Relaxed structures from a DFT study of Ta on Mg's site in MgAl2O4 (Fd-3m)

They can include metastable forms and reference structures, such as a clean host or a free molecule. Learned potentials proposed many of the starting structures, and made any amorphous part.

A periodic cell (Al24Mg11O48Ta, atomic moments summing to 2.1 μB), relaxed in r2SCAN with forces of up to 0.32 eV/Å left:
84
Lattice="-8.0847 -4.0424 4.0424 -4.0424 4.0424 8.0847 -4.0424 8.0847 -4.0424" pbc="T T T"
Al -4.044 6.044 -2.033
O -5.973 6.151 -1.903
O -10.05 3.863 -0.197
O -4.137 6.186 -0.122
O -5.941 7.983 -0.126
Al -2.055 1.998 -0.021
Al -8.088 4.057 -0.006
Al -6.048 6.07 -0.015
O -3.956 1.897 0.1
O -6.171 4.163 0.107
O -7.958 5.975 0.129
Mg -7.08 1.005 1.004
Mg -7.06 9.115 0.971
Ta -10.919 5.256 1.198
O -3.969 0.085 1.909
O -10.208 1.89 1.909
O -2.168 1.89 1.895
O -7.96 4.19 1.911
O -6.126 5.968 1.903
Al -10.094 -0.007 2.022
Al -2.061 -0.02 2.002
Al -4.059 2.004 2.007
Al -6.052 4.041 2.002
O -8.18 -0.127 2.13
O -5.965 2.133 2.113
O -12.314 3.863 2.067
O -4.154 3.923 2.102
Al -7.97 6.117 2.054
O -8.139 8.032 2.151
O -9.831 6.348 2.286
Mg -5.1 -1.045 3.044
Mg -9.113 3.058 3.003
Mg -5.03 7.09 3.028
O -8.272 -1.982 3.845
O -9.986 -0.127 3.936
O -4.165 2.128 3.907
O -5.955 3.939 3.903
Al -8.081 -0.004 4.036
Al -6.073 2.042 4.021
Al -4.039 4.03 4.007
Al -12.122 4.057 4.029
O -8.143 6.207 3.974
O -9.966 8.032 3.978
O -7.982 1.925 4.135
Al -10.062 6.117 4.146
Al -8.054 8.104 4.062
O -7.967 9.984 4.15
O -6.167 0.138 4.17
O -10.205 4.19 4.156
O -11.988 5.976 4.159
O -6.148 8.194 4.154
Mg -11.113 1.006 5.036
Mg -7.062 5.031 5.055
Mg -11.145 9.114 5.056
O -7.947 0.138 5.95
O -6.168 1.972 5.949
O -3.938 4.132 5.9
O -12.01 4.163 5.946
Al -8.096 2.042 6.044
O -10.213 5.967 5.991
O -7.962 8.194 5.968
Al -6.016 0.127 6.101
Al -10.115 4.04 6.065
Al -12.132 6.069 6.068
O -14.019 6.151 6.143
O -5.972 6.177 6.145
O -10.004 2.133 6.152
O -8.214 3.938 6.163
O -12.242 7.982 6.176
Mg -9.073 -1.044 7.017
Mg -5.022 3.064 7.095
Mg -9.089 7.09 7.086
O -8.209 2.128 7.952
O -10.015 3.923 7.962
O -12.239 6.186 7.979
O -10.208 0.085 8.149
Al -10.109 2.004 8.058
Al -8.11 4.03 8.078
Al -14.15 6.044 8.073
O -12.016 1.897 8.161
O -6.218 4.133 8.179
O -10.222 1.89 9.949
Al -10.115 -0.02 10.056
Al -12.138 1.998 10.062

A periodic cell (Al52Mg25O104Ta, charge +3), relaxed in r2SCAN:
182
Lattice="12.1271 4.0424 0 4.0424 0 12.1271 0 -12.1271 4.0424" pbc="T T T"
Mg 9.107 1.007 1.006
O 10.016 -2.156 1.926
O 1.902 -2.117 1.897
O 4.14 0.116 1.9
O 12.245 0.078 1.904
Al 2.036 -4.073 2.028
Al 8.099 -2.033 2.031
Al 6.106 -0.018 2.032
Al 12.126 1.914 2.023
O 3.929 -4.153 2.131
O 6.181 -1.913 2.13
O 8.002 -0.116 2.133
O 10.253 2.164 2.11
Mg 7.051 -5.048 3.028
Mg 11.108 -1.014 3.034
Mg 3.058 -1.038 3.057
O 6.16 -8.205 3.936
O 3.927 -5.956 3.936
O 2.13 -4.14 3.927
O 7.988 -1.912 3.935
O 6.183 -0.106 3.925
O 12.042 2.164 3.898
Al 8.057 -8.091 4.033
Al 10.003 -6.059 4.042
Al 2.035 -6.037 4.04
O 12.072 -6.006 3.984
O 10.252 -4.187 3.956
Al 4.053 -4.042 4.048
Al 12.126 -3.941 4.043
Al 6.076 -2.026 4.048
Al 8.101 0.001 4.04
Al 10.112 2.022 4.044
O 1.898 0.12 4.135
O 10.018 0.128 4.144
O 8.219 1.922 4.136
O 4.137 -10.233 4.164
O 1.902 -7.995 4.169
O 10.017 -7.962 4.165
O 8.167 -6.176 4.159
O 5.956 -3.933 4.157
O 4.165 -2.136 4.158
O 12.244 -2.106 4.163
Mg 5.056 1.003 5.045
Ta 1.011 -11.118 5.054
Mg 5.049 -7.072 5.055
Mg 9.095 -3.035 5.058
Mg 13.14 1.014 5.059
O 5.985 -10.227 5.949
O 8.17 -7.969 5.95
O 10.015 -6.182 5.946
O 12.247 -3.951 5.948
O 8.21 0.122 5.94
O 10.013 1.928 5.94
O 1.908 -6.146 5.955
O 4.153 -3.929 5.955
O 5.959 -2.129 5.954
O 2.081 -10.05 6.123
Al 4.149 -10.108 6.068
Al 10.005 -8.086 6.068
O 12.071 -8.144 6.123
Al 2.024 -7.982 6.071
Al 8.053 -6.049 6.08
Al 6.06 -4.037 6.068
Al 4.051 -2.029 6.064
Al 12.114 -1.989 6.082
Al 10.111 0.01 6.066
Al 8.096 2.027 6.053
Al 14.154 4.029 6.095
O 3.899 -8.232 6.153
O 6.162 -5.953 6.178
O 7.979 -4.154 6.181
O 2.131 -1.905 6.174
O 10.216 -1.911 6.173
O 3.926 -0.109 6.162
O 12.017 -0.098 6.178
Mg 7.093 -1.011 7.044
Mg 7.078 -9.098 7.086
Mg 3.039 -5.03 7.082
Mg 11.084 -5.02 7.111
O 3.899 -10.021 7.94
O 2.109 -8.232 7.943
O 10.251 -8.174 7.941
O 7.975 -5.958 7.977
O 6.17 -4.154 7.981
O 3.936 -1.907 7.978
O 12.013 -1.915 7.977
O 10.213 -0.106 7.976
Al 4.042 -8.087 8.082
Al 6.054 -6.066 8.083
Al 8.071 -4.036 8.098
Al 10.097 -2.008 8.095
Al 4.039 -0.015 8.058
Al 12.127 0.004 8.094
Al 14.146 2.01 8.089
Al 2.023 -10.104 8.191
Al 12.123 -8.088 8.191
O 5.937 -7.988 8.176
O 4.135 -6.191 8.181
O 12.245 -6.184 8.181
O 9.978 -3.914 8.216
O 8.179 -2.114 8.212
O 5.957 0.112 8.162
O 14.038 0.108 8.198
O 12.24 1.911 8.202
Mg 9.098 -7.073 9.099
Mg 5.053 -3.034 9.096
Mg 13.136 -3.031 9.095
Mg 9.097 1.012 9.096
O 4.141 -7.995 9.974
O 12.239 -7.972 10.027
O 5.941 -6.191 9.983
O 14.032 -6.181 10.025
O 8.178 -3.919 10.015
O 9.983 -2.116 10.016
Al 6.073 -0.006 10
O 4.17 0.119 10.015
O 12.241 0.105 10.001
O 14.037 1.898 9.995
Al 6.062 -8.091 10.093
Al 4.036 -6.078 10.098
Al 12.112 -6.051 10.141
Al 10.1 -4.034 10.123
Al 8.087 -2.023 10.108
Al 14.147 -0.013 10.104
Al 12.131 2.013 10.102
O 6.179 -9.998 10.193
O 7.975 -8.196 10.206
O 10.217 -5.95 10.216
O 3.938 -4.16 10.217
O 12.022 -4.153 10.219
O 6.154 -1.879 10.25
O 14.259 -1.924 10.219
O 10.217 2.127 10.223
O 7.944 -0.091 10.252
Mg 3.034 -9.087 11.117
Mg 11.112 -9.103 11.144
Mg 7.074 -5.088 11.101
Mg 11.151 -1.03 11.12
Mg 15.137 3.005 11.093
O 7.977 -10 12.012
O 6.169 -8.206 12.01
O 14.267 -8.195 12.034
O 3.934 -5.98 12.014
O 12.017 -5.953 12.032
O 10.217 -4.15 12.024
O 7.943 -1.881 12.04
O 14.269 -0.12 12.024
O 12.033 2.138 12.021
Al 6.082 -10.099 12.088
Al 8.09 -8.082 12.117
Al 10.101 -6.063 12.135
Al 4.035 -4.084 12.111
Al 12.129 -4.048 12.14
Al 6.07 -2.132 12.12
Al 14.155 -2.038 12.131
O 6.123 -0.061 12.071
Al 8.196 -0.01 12.124
Al 10.136 2.024 12.116
O 4.162 -10.224 12.21
O 9.996 -7.974 12.238
O 8.193 -6.177 12.236
O 5.952 -3.969 12.238
O 4.166 -2.121 12.246
O 10.033 0.108 12.242
O 14.051 -3.954 12.258
O 12.254 -2.147 12.253
Mg 5.06 -7.085 13.137
Mg 13.135 -7.076 13.145
Mg 9.097 -3.034 13.142
Al 4.044 -10.105 14.046
O 8.199 -7.973 14.028
O 9.993 -6.176 14.041
O 5.948 -10.23 14.054
Al 10.105 -8.083 14.141
Al 8.092 -6.067 14.144
O 12.254 -3.95 14.059
Al 14.15 -4.048 14.152
O 3.957 -8.232 14.295
O 12.02 -8.195 14.268
O 6.173 -5.969 14.268
O 14.295 -5.978 14.295
Mg 7.102 -9.073 15.136

A periodic cell (Al52Mg25O104Ta, charge +1, atomic moments summing to 1.6 μB), relaxed in r2SCAN:
182
Lattice="12.1271 4.0424 0 4.0424 0 12.1271 0 -12.1271 4.0424" pbc="T T T"
Mg 9.088 1.006 1.008
O 1.907 -2.119 1.907
O 9.993 -2.126 1.909
O 4.141 0.117 1.905
O 12.238 0.101 1.909
Al 2.027 -4.048 2.025
Al 8.081 -2.019 2.019
Al 6.071 -0.004 2.026
Al 12.115 1.976 2.033
O 3.932 -4.148 2.132
O 6.169 -1.908 2.13
O 7.974 -0.11 2.133
O 10.207 2.124 2.135
Mg 7.069 -5.046 3.027
Mg 3.049 -1.025 3.047
Mg 11.107 -1.009 3.032
O 6.169 -8.195 3.93
O 3.932 -5.954 3.931
O 11.975 -5.911 3.891
O 2.132 -4.147 3.93
O 10.207 -4.142 3.926
O 7.972 -1.909 3.931
O 6.169 -0.108 3.931
O 12.012 2.124 3.94
Al 8.077 -8.087 4.036
Al 2.027 -6.055 4.037
Al 10.058 -6.05 4.029
Al 4.047 -4.044 4.046
Al 12.115 -3.994 4.029
Al 6.066 -2.022 4.045
Al 8.082 0 4.044
O 1.908 0.116 4.141
Al 10.097 2.014 4.051
O 4.141 -10.218 4.156
O 1.907 -7.984 4.156
O 10.007 -7.969 4.156
O 8.184 -6.173 4.152
O 5.955 -3.933 4.154
O 4.158 -2.136 4.158
O 12.239 -2.119 4.153
O 9.993 0.109 4.154
O 8.191 1.911 4.155
Ta 1.009 -11.113 5.053
Mg 5.06 -7.065 5.051
Mg 9.088 -3.024 5.053
Mg 5.059 1.011 5.059
Mg 13.139 1.006 5.059
O 10.008 -6.177 5.947
O 12.242 -3.942 5.948
O 5.964 -10.215 5.951
O 8.184 -7.972 5.95
O 1.911 -6.162 5.951
O 4.153 -3.933 5.955
O 5.955 -2.132 5.955
O 8.193 0.111 5.954
O 9.993 1.911 5.957
Al 4.09 -10.092 6.075
Al 10.059 -8.096 6.075
Al 2.034 -8.036 6.075
Al 8.077 -6.057 6.068
Al 6.065 -4.041 6.064
Al 4.046 -2.025 6.066
Al 12.122 -2.012 6.068
Al 2.025 -0.004 6.07
Al 10.103 0 6.065
O 2.173 -9.954 6.213
O 3.942 -8.184 6.178
O 11.977 -8.235 6.214
O 6.174 -5.951 6.175
O 7.979 -4.152 6.173
O 2.132 -1.909 6.17
O 10.216 -1.913 6.172
O 3.931 -0.11 6.169
O 12.015 -0.109 6.174
Mg 7.074 -9.094 7.082
Mg 3.035 -5.047 7.078
Mg 11.101 -5.036 7.089
Mg 7.077 -1.013 7.068
O 3.942 -9.989 7.982
O 2.136 -8.185 7.982
O 10.207 -8.199 7.982
O 7.979 -5.952 7.973
O 6.176 -4.152 7.973
O 3.932 -1.909 7.976
O 12.017 -1.913 7.972
O 10.216 -0.111 7.972
Al 2.034 -10.092 8.131
Al 4.052 -8.073 8.093
Al 12.115 -8.095 8.131
Al 6.066 -6.06 8.086
Al 8.082 -4.039 8.085
Al 10.104 -2.017 8.085
Al 4.038 -0.004 8.077
Al 12.126 0.001 8.083
Al 14.145 2.019 8.081
O 5.957 -7.971 8.197
O 4.154 -6.168 8.196
O 12.242 -6.177 8.182
O 9.99 -3.925 8.199
O 8.194 -2.129 8.193
O 5.952 0.113 8.184
O 14.037 0.111 8.191
O 12.235 1.912 8.192
Mg 9.089 -7.072 9.102
Mg 5.053 -3.036 9.088
Mg 13.137 -3.022 9.1
Mg 9.102 1.013 9.088
O 4.153 -7.97 9.998
O 12.238 -7.972 10.005
O 5.954 -6.171 9.997
O 14.038 -6.174 10.005
O 8.194 -3.932 9.996
O 9.998 -2.129 9.995
O 4.156 0.116 10.006
O 12.235 0.111 9.992
O 14.032 1.908 9.988
Al 8.083 -10.105 10.109
Al 6.065 -8.08 10.108
Al 4.043 -6.058 10.106
Al 12.122 -6.056 10.112
Al 10.105 -4.039 10.107
Al 8.092 -2.027 10.098
Al 6.075 -0.01 10.059
Al 14.146 0 10.102
Al 12.124 2.02 10.1
O 6.174 -9.992 10.217
O 7.974 -8.193 10.219
O 10.217 -5.951 10.211
O 12.018 -4.151 10.211
O 3.933 -4.145 10.216
O 6.177 -1.917 10.208
O 14.259 -1.906 10.216
O 7.982 -0.112 10.208
O 10.214 2.134 10.215
Mg 3.031 -9.084 11.116
Mg 11.112 -9.097 11.12
Mg 7.078 -5.056 11.113
Mg 11.122 -1.012 11.111
Mg 15.143 3.016 11.1
O 7.973 -9.994 12.021
O 6.173 -8.193 12.021
O 14.259 -8.195 12.019
O 3.93 -5.95 12.015
O 12.016 -5.949 12.015
O 10.217 -4.151 12.013
O 7.983 -1.917 12.012
O 6.214 -0.149 11.978
O 14.258 -0.104 12.016
O 12.021 2.134 12.014
Al 6.068 -10.098 12.12
Al 8.088 -8.08 12.124
Al 10.106 -6.061 12.125
Al 4.036 -4.048 12.121
Al 12.125 -4.038 12.124
Al 6.076 -2.066 12.115
Al 14.146 -2.016 12.125
Al 8.131 -0.01 12.114
O 4.153 -10.216 12.227
O 9.998 -7.971 12.235
O 8.197 -6.169 12.235
O 5.953 -3.941 12.239
O 14.036 -3.927 12.233
O 4.157 -2.119 12.242
O 12.236 -2.128 12.236
O 10.007 0.114 12.237
Mg 5.054 -7.065 13.131
Mg 13.13 -7.074 13.13
Mg 9.102 -3.037 13.138
O 5.948 -10.219 14.05
O 8.201 -7.966 14.032
O 9.998 -6.17 14.036
O 12.232 -3.928 14.035
Al 4.029 -10.092 14.101
Al 10.108 -8.08 14.143
Al 8.09 -6.059 14.144
Al 14.139 -4.032 14.138
O 3.927 -8.184 14.249
O 14.249 -5.947 14.248
O 12.019 -8.193 14.258
O 6.175 -5.955 14.259
Mg 7.09 -9.078 15.141
Al 10.113 -10.1 16.163

A periodic cell (Al52Mg25O104Ta, charge -1, atomic moments summing to 1.3 μB), relaxed in r2SCAN:
182
Lattice="12.1271 4.0424 0 4.0424 0 12.1271 0 -12.1271 4.0424" pbc="T T T"
Mg 9.096 1.028 1.007
O 1.913 -2.116 1.907
O 4.161 0.119 1.927
O 12.244 0.123 1.925
Al 2.032 -4.02 2.014
O 10.043 -2.168 1.951
Al 8.123 -2.036 2.04
Al 6.085 -0.017 2.023
Al 12.123 2.038 2.015
O 3.942 -4.136 2.111
O 6.204 -1.919 2.136
O 8.005 -0.123 2.136
O 10.199 2.105 2.168
Mg 7.074 -5.064 3.021
Mg 3.024 -0.997 3.028
Mg 11.155 -1.022 3.057
O 11.723 -6.893 3.638
O 6.121 -8.213 3.945
O 3.979 -5.886 3.925
O 2.15 -4.105 3.922
O 8.02 -1.925 3.947
O 6.207 -0.118 3.932
O 12.028 2.147 3.937
Al 10.045 -6.189 4.025
O 10.297 -4.283 3.981
Al 4.074 -4.016 4.018
Al 6.097 -2.024 4.041
Al 8.12 -0.009 4.045
Al 7.992 -8.121 4.085
Al 2.06 -5.983 4.072
O 5.982 -3.92 4.141
O 4.174 -2.118 4.129
Al 10.121 2.016 4.057
O 4.151 -10.219 4.178
O 9.794 -8.129 4.219
O 8.14 -6.203 4.159
Al 12.291 -4.132 4.197
O 12.28 -2.129 4.19
O 1.913 0.132 4.152
O 10.027 0.107 4.167
O 8.209 1.901 4.165
O 2.104 -7.793 4.255
Ta 0.96 -10.703 4.998
Mg 9.169 -3.076 5.045
Mg 5.037 -7.048 5.054
Mg 5.09 0.992 5.062
Mg 13.141 1.025 5.051
O 4.179 -3.919 5.931
O 5.975 -2.129 5.936
O 8.219 0.111 5.95
O 5.972 -10.234 5.973
O 8.098 -7.983 6.011
O 9.92 -6.232 5.959
O 1.975 -6.029 6.01
Al 4.048 -2.035 6.031
O 10.008 1.916 5.962
Al 4.113 -10.085 6.101
Al 10.031 -8.123 6.086
Al 2.102 -7.921 6.143
Al 8.055 -6.078 6.075
Al 6.083 -4.031 6.061
O 12.345 -3.753 6.138
Al 12.173 -1.943 6.102
O 3.935 -0.129 6.13
Al 10.118 0.008 6.08
Al 8.101 2.028 6.066
Al 14.143 4.027 6.058
O 3.994 -8.165 6.244
O 11.961 -8.207 6.17
O 6.159 -5.934 6.189
O 7.99 -4.151 6.169
O 2.132 -1.914 6.163
O 10.241 -1.896 6.18
O 12.026 -0.065 6.199
O 2.218 -9.919 6.266
Mg 11.181 -5.092 6.952
Mg 7.138 -1.055 7.043
Mg 7.049 -9.116 7.131
Mg 3.094 -4.967 7.137
O 3.944 -1.956 7.912
O 3.969 -9.989 8.017
O 2.191 -8.161 8.043
O 10.201 -8.201 7.997
O 7.969 -5.942 7.991
O 6.189 -4.13 7.98
O 12.037 -1.84 8.027
O 10.22 -0.097 7.985
Al 4.087 -0.046 8.002
Al 4.082 -8.066 8.139
Al 12.116 -8.067 8.078
Al 6.073 -6.038 8.109
Al 8.122 -4.048 8.08
Al 10.143 -2.028 8.087
Al 12.133 0.036 8.123
O 6.017 0.086 8.095
Al 14.166 2.038 8.11
Al 2.05 -10.075 8.162
O 5.97 -7.953 8.234
O 12.256 -6.156 8.215
O 4.173 -6.146 8.233
O 10.046 -3.955 8.173
O 8.241 -2.148 8.197
O 14.05 0.146 8.238
O 12.245 1.934 8.219
Mg 9.096 -7.059 9.101
Mg 5.052 -3.014 9.102
Mg 13.143 -3.004 9.11
Mg 9.087 1.014 9.092
O 4.226 -0.054 9.8
O 4.172 -7.958 10.034
O 12.235 -7.973 9.998
O 5.969 -6.153 10.023
O 14.049 -6.177 10.025
O 8.235 -3.945 9.997
O 10.031 -2.145 10.003
Al 6.094 -0.05 10.031
O 12.252 0.138 10.032
O 14.063 1.961 10.038
Al 6.081 -8.065 10.132
Al 12.13 -6.064 10.117
Al 4.057 -6.048 10.141
Al 10.14 -4.053 10.096
Al 8.119 -2.038 10.112
Al 14.164 0.038 10.144
Al 12.136 2.04 10.134
O 6.193 -9.982 10.199
O 7.985 -8.183 10.227
O 10.227 -5.956 10.226
O 12.048 -4.153 10.236
O 3.945 -4.141 10.238
O 6.225 -1.949 10.197
O 14.274 -1.896 10.244
O 8.004 -0.133 10.205
O 10.198 2.123 10.218
Mg 3.045 -9.093 11.134
Mg 11.116 -9.091 11.128
Mg 7.091 -5.034 11.131
Mg 11.139 -1.014 11.131
Mg 15.213 3.198 11.175
O 7.99 -9.993 12.002
O 6.171 -8.201 12.027
O 14.268 -8.205 11.992
O 12.016 -5.964 12.023
O 10.238 -4.156 12.026
O 7.989 -1.913 12.025
O 6.174 -0.135 11.962
O 14.27 -0.112 12.048
O 11.951 2.094 12.033
Al 6.081 -10.13 12.097
Al 8.076 -8.089 12.146
Al 10.104 -6.066 12.137
O 3.953 -5.952 12.054
Al 4.049 -4.025 12.146
Al 6.06 -2.011 12.12
Al 8.077 -0.004 12.126
Al 10.079 1.997 12.12
O 4.168 -10.256 12.186
O 9.985 -7.979 12.248
O 8.194 -6.175 12.248
Al 12.155 -4.053 12.151
O 5.958 -3.918 12.239
O 4.149 -2.12 12.236
Al 14.173 -2.027 12.153
O 9.989 0.088 12.246
O 14.07 -3.932 12.26
O 12.265 -2.136 12.26
Mg 13.109 -7.124 13.12
Mg 9.119 -3.025 13.135
Mg 5.051 -7.11 13.194
O 5.968 -10.287 13.96
O 9.984 -6.184 14.043
Al 4.034 -10.235 14.09
O 8.154 -7.993 14.059
O 12.263 -3.938 14.062
Al 10.067 -8.101 14.159
Al 8.076 -6.065 14.158
O 14.202 -5.969 14.195
Al 14.2 -4.095 14.19
O 3.993 -8.326 14.328
O 11.972 -8.2 14.274
O 6.174 -5.928 14.266
Mg 6.951 -9.136 15.216

A periodic cell (Al52Mg25O104Ta, charge -2, atomic moments summing to 2 μB), relaxed in r2SCAN with forces of up to 0.10 eV/Å left:
182
Lattice="12.1271 4.0424 0 4.0424 0 12.1271 0 -12.1271 4.0424" pbc="T T T"
Mg 9.081 1.041 0.995
O 1.905 -2.122 1.899
O 10.018 -2.147 1.927
O 4.151 0.119 1.919
O 12.233 0.124 1.914
Al 2.022 -4.018 2.004
Al 8.105 -2.022 2.023
Al 6.064 -0.005 2.013
Al 12.113 2.04 2.009
O 3.934 -4.133 2.098
O 6.19 -1.909 2.127
O 7.987 -0.111 2.126
O 10.185 2.095 2.169
Mg 7.075 -5.061 3.007
Mg 3.006 -0.987 3.012
Mg 11.139 -1.02 3.044
O 6.111 -8.208 3.933
O 3.976 -5.875 3.914
O 10.245 -4.25 3.944
O 2.144 -4.1 3.912
O 8.006 -1.915 3.935
O 6.195 -0.113 3.926
O 12.016 2.139 3.938
Al 10.041 -6.168 4.02
Al 4.067 -4.011 4.004
Al 6.086 -2.017 4.028
Al 8.106 -0.002 4.034
Al 10.114 2.018 4.049
Al 7.979 -8.123 4.085
Al 2.054 -5.977 4.073
O 5.975 -3.914 4.125
O 4.163 -2.113 4.114
O 1.904 0.132 4.148
O 4.165 -10.216 4.162
O 9.766 -8.163 4.234
O 8.129 -6.206 4.15
Al 12.269 -4.121 4.175
O 12.27 -2.114 4.179
O 10.013 0.108 4.16
O 8.196 1.906 4.157
O 2.11 -7.771 4.259
Ta 0.882 -10.678 4.933
Mg 5.025 -7.044 5.041
Mg 9.152 -3.064 5.039
Mg 13.134 1.025 5.043
Mg 5.079 0.999 5.056
O 4.169 -3.914 5.917
O 5.964 -2.126 5.92
O 8.207 0.115 5.939
O 5.953 -10.231 5.965
O 8.07 -7.983 6.01
O 9.888 -6.235 5.958
O 1.968 -6.013 6.004
Al 6.073 -4.027 6.049
Al 4.034 -2.031 6.016
O 9.995 1.918 5.953
Al 14.133 4.036 6.046
Al 4.073 -10.075 6.087
Al 10.027 -8.124 6.077
Al 2.096 -7.941 6.14
Al 8.039 -6.083 6.066
O 12.347 -3.728 6.143
Al 12.173 -1.935 6.095
O 3.926 -0.129 6.117
Al 10.106 0.011 6.071
O 11.956 -8.231 6.175
O 4.002 -8.141 6.247
O 6.145 -5.927 6.179
O 7.975 -4.147 6.157
O 2.121 -1.911 6.151
O 10.232 -1.888 6.169
O 12.014 -0.057 6.192
O 2.237 -9.891 6.286
Mg 11.217 -5.123 6.898
Mg 7.133 -1.058 7.028
Mg 7.022 -9.115 7.127
Mg 3.088 -4.961 7.13
O 3.933 -1.96 7.891
O 3.974 -9.974 8.025
O 10.19 -8.203 7.991
O 7.953 -5.937 7.984
O 6.179 -4.121 7.968
O 12.026 -1.825 8.023
O 10.206 -0.091 7.977
Al 4.088 -0.049 7.988
Al 2.035 -10.064 8.128
O 2.191 -8.137 8.054
Al 4.073 -8.061 8.135
Al 12.113 -8.059 8.057
Al 6.063 -6.028 8.103
Al 8.121 -4.048 8.063
Al 10.139 -2.032 8.071
Al 12.119 0.045 8.113
O 6.015 0.087 8.068
Al 14.156 2.045 8.096
O 5.964 -7.939 8.235
O 12.241 -6.153 8.232
O 4.169 -6.132 8.232
O 10.045 -3.96 8.15
O 8.237 -2.149 8.181
O 14.039 0.155 8.226
O 12.233 1.942 8.207
Mg 9.088 -7.054 9.085
Mg 5.041 -3.003 9.09
Mg 13.128 -2.996 9.101
Mg 9.071 1.019 9.085
O 4.243 -0.09 9.771
O 12.227 -7.975 9.993
O 4.166 -7.944 10.036
O 14.043 -6.174 10.015
O 5.96 -6.139 10.02
O 8.232 -3.947 9.979
O 10.023 -2.146 9.985
Al 6.085 -0.052 10.029
O 12.24 0.147 10.02
O 14.05 1.97 10.024
Al 8.091 -10.092 10.097
Al 6.073 -8.054 10.126
Al 12.123 -6.062 10.105
Al 4.046 -6.037 10.132
Al 10.134 -4.056 10.074
Al 8.114 -2.038 10.102
Al 14.152 0.05 10.132
Al 12.124 2.049 10.123
O 6.186 -9.974 10.189
O 7.978 -8.174 10.22
O 10.213 -5.956 10.22
O 3.934 -4.129 10.227
O 12.033 -4.147 10.224
O 6.229 -1.96 10.181
O 14.26 -1.88 10.23
O 7.998 -0.136 10.192
O 10.19 2.126 10.202
Mg 3.032 -9.087 11.128
Mg 11.102 -9.086 11.117
Mg 7.089 -5.025 11.123
Mg 11.119 -1.002 11.113
Mg 15.203 3.222 11.164
O 7.984 -9.99 11.987
O 6.164 -8.195 12.016
O 14.259 -8.204 11.981
O 11.999 -5.958 12.008
O 3.938 -5.937 12.041
O 10.222 -4.153 12.01
O 7.989 -1.921 12.011
O 6.178 -0.158 11.954
O 14.255 -0.098 12.035
O 11.929 2.093 12.021
Al 6.073 -10.133 12.083
Al 8.064 -8.089 12.145
Al 10.092 -6.063 12.127
Al 4.036 -4.014 12.134
Al 12.137 -4.041 12.132
Al 6.054 -2.008 12.109
Al 14.155 -2.012 12.136
Al 8.052 0.004 12.123
Al 10.064 1.998 12.111
O 4.159 -10.259 12.173
O 9.973 -7.976 12.241
O 8.182 -6.173 12.242
O 5.948 -3.916 12.228
O 14.043 -3.909 12.229
O 4.138 -2.118 12.225
O 12.243 -2.118 12.241
O 9.976 0.088 12.238
Mg 13.095 -7.118 13.104
Mg 9.114 -3.022 13.127
Mg 5.044 -7.095 13.174
O 5.969 -10.291 13.929
O 9.974 -6.181 14.033
O 12.232 -3.916 14.035
Al 4.03 -10.213 14.085
O 8.137 -7.997 14.057
O 14.156 -5.928 14.148
Al 10.053 -8.1 14.154
Al 8.064 -6.069 14.153
Al 14.176 -4.08 14.164
O 3.957 -8.29 14.274
O 11.963 -8.197 14.262
O 6.165 -5.921 14.258
Mg 6.896 -9.167 15.253
O 15.667 -6.919 15.665
